Calculated properties

* SnZnS2, sheet, on the lattice of SnZnSe2: r2SCAN meta-GGA (remark: doubtful) electron affinity χ 4.68 eV
* BaCaRuO$_4$ (I4mm, tetragonal): MACE-MPA-0 (machine-learned potential) min. optical phonon freq. at Γ (imag. as negative) -74.38 cm^-1
* MgZnSe$_2$ (Cm, monoclinic), biaxial ε$_∥$ = +1.6%, (100) plane: DFT (PBEsol) hole eff. mass (directional harmonic avg.) 0.409 m0, energy relative to the unstrained structure 3.111 meV/atom, mean in-plane stress σ$_∥$ (positive = tensile) 1.333 GPa
* B1 rubidium fluoride, biaxial ε$_∥$ = -1%, (110) plane: PET-MAD-S 1.6 (machine-learned potential) (remark: without LO-TO splitting) highest phonon wavenumber at q = 0 (without LO–TO splitting) 175 cm^-1 [measured: unstrained RbF (Fm-3m): highest zone-centre phonon = 156 cm⁻¹ (far-infrared reflection)]
* YScAl4N6 (Cm), +1.5% biaxial strain in the (001) plane: SCAN hole eff. mass (directional harmonic avg.) 0.532 m0
* RhTe2 (Pnnm), -0.5% uniaxial strain along [010]: DFT (PBE) energy relative to the unstrained structure 0.230 meV/atom, axial stress under uniaxial loading (tensile positive) -0.571 GPa
* face-centered cubic columbium: DFT (PBEsol) density ρ 8.536 g/cm^3, nearest-neighbor distance averaged over all atoms 2.946 Å, unit-cell parameter a 4.166 Å, Nb-site bond length averaged over the 12 nearest neighbours 2.946 Å [measured: Nb (Im-3m): density = 8.57 g/cm³ (at STP)]
* NiAs-type titanium monosulphide: r2SCAN meta-GGA density of states N(E) averaged over approximately E$_F$ ± 0.4 eV 0.534 states/eV per atom
* TlGaSeTe (Fmmm, orthorhombic): optB86b-vdW (remark: doubtful: it includes the strain energy of another functional's geometry) E$_f$ -0.44 eV/atom
* vacancy-ordered double perovskite rubidium hexachlorostannate(IV) (Fm$\bar{3}$m, cubic): PET-OMat-S (machine-learned potential) volume per atom 31.7 Å³/atom [measured: volume = 28.94 Å³/atom (diffraction)]
* NbCr2O6 (Aea2): PBE+U E$_f$ -2.35 eV/atom
* SrAl$_2$PbO$_6$ (P4/mmm, tetragonal): DFT (PBEsol) E$_f$ -2.33 eV/atom
* lutetium orthotantalate (P$\bar{4}$m2, tetragonal): DFT (PBEsol) hole eff. mass (directional harmonic avg.) 1.404 m0
* Fe$_2$GaSi (P$\bar{6}$m2, hexagonal): DFT (PBEsol) density ρ 6.515 g/cm^3, nearest-neighbor distance averaged over all atoms 2.381 Å, unit-cell parameter a 4.897 Å, unit-cell edge length c 7.713 Å, Ga-site bond length averaged over the 6 nearest neighbours 2.443 Å
* NaAlTe$_2$ (P3m1, trigonal): SevenNet-0 (machine-learned potential) min. optical phonon freq. at Γ (imag. as negative) 34.44 cm^-1
* La$_4$MnFe$_3$O$_{12}$ (P$\bar{1}$, triclinic): PBE+U unit-cell parameter a 5.577 Å, lattice parameter b 5.709 Å, unit-cell edge length c 7.871 Å
* CsGeClI2 (Pmmm): revTPSS calculated E$_g$ 1.87 eV
* Mn$_4$GaAlB$_4$ (Cmmm, orthorhombic): MACE-MPA-0 (machine-learned potential) volume per atom 9.2 Å³/atom
* PdFe (Pm$\bar{3}$m, cubic): PET-OMat-S (machine-learned potential) (remark: not the ground state) second-order elastic constant C$_{11}$ 80.65 GPa, second-order elastic constant C$_{12}$ 191.7 GPa, second-order elastic constant C$_{44}$ 77.25 GPa
* GaAlN$_2$ (P$\bar{6}$m2, hexagonal): GW (G0W0@PBE) calculated E$_g$ 3.52 eV
* TaNbW$_2$ (Pm, monoclinic): SCAN (remark: doubtful: it includes the strain energy of another functional's geometry) relative energy vs. P2/m ordering -4.952 meV/atom
* InGaAlN3 (P3m1): DFT (PBEsol) (remark: without LO-TO splitting) highest phonon wavenumber at q = 0 (without LO–TO splitting) 796 cm^-1
* Na2PO8Cl (P3), -3% uniaxial strain along [0001]: DFT (PBEsol) unit-cell parameter a 6.017 Å, unit-cell edge length c 9.986 Å, density ρ 1.275 g/cm^3, nearest-neighbor distance averaged over all atoms 1.614 Å, shortest Cl–neighbor distance in the first coordination shell 1.454 Å, distance from chlorine to the furthest atom in its first coordination sphere 1.454 Å
* BaLa2Ni2O7 (I4/mmm): r2SCAN meta-GGA maximum atom-resolved spin moment 1.110 μB